Simulation summary

6R-PbI2 (R-3m), sheet, 2 layers
functional: PBE+D3(BJ)
computed E_gap: 2.5 eV
measured: PbI2 (P63mc): optical gap 2.58 eV (nanostructure, 3 layers, 3 nm, 4 K, exciton photoluminescence peak wavelength)